Simulation summary

BiAuTe (space group C2/c) by r2SCAN+rVV10 → average volume per atom 28 Å^3/atom
SbTeI (space group Pnma) by r2SCAN+D4 → average volume per atom 36 Å^3/atom; vs experiment: SbTeI (C2/m): volume = 34.63 Å³/atom (diffraction)
Sn2PbPoTe2 (space group No. 62) by r2SCAN+rVV10 → average volume per atom 34 Å^3/atom
Ti3N2S2 (space group No. 166) by r²SCAN → average volume per atom 13 Å^3/atom
PbNd3Hf3SbO14 (space group P3121) by r²SCAN → average volume per atom 14 Å^3/atom
YTaFe2Ru2Sn2 (space group P-4m2) by r²SCAN → average volume per atom 17 Å^3/atom
Cd2Ge2AsP3 (space group C2) by r²SCAN → average volume per atom 23 Å^3/atom
Ni2Be (space group Pnma) by r²SCAN → average volume per atom 9 Å^3/atom
BeSc2S4 (space group Fd-3m) by r2SCAN+rVV10 → average volume per atom 19 Å^3/atom
tungsten dinitride (space group No. 194) by r²SCAN → average volume per atom 10 Å^3/atom; vs experiment: WN2 (R-3m): volume = 13.18 Å³/atom (diffraction)
LaCa2Li4Te2 (space group No. 129), without spin polarization by r²SCAN → average volume per atom 29 Å^3/atom
WURb2Sb2O12 (space group No. 26) by r²SCAN → average volume per atom 16 Å^3/atom
TaInO3 (space group No. 227) by r²SCAN → average volume per atom 15 Å^3/atom
GaYSe3 (space group No. 160) by r2SCAN+rVV10 → average volume per atom 26 Å^3/atom
calcium antimonide (space group No. 62) by r²SCAN → average volume per atom 32 Å^3/atom
Fe2F9 (space group No. 155) by r2SCAN+U → average volume per atom 12 Å^3/atom